With r2SCAN, we obtain for MgSO4 (space group R-3c) an average volume per atom of 12.0 Å³/atom. Experiment gives MgSO4 (Pnma) a volume of 11.35 Å³/atom (diffraction).
Calculations on CsPdBr3 (space group P21/c) with r2SCAN+rVV10 yield a heat of formation of -1.06 eV atom⁻¹.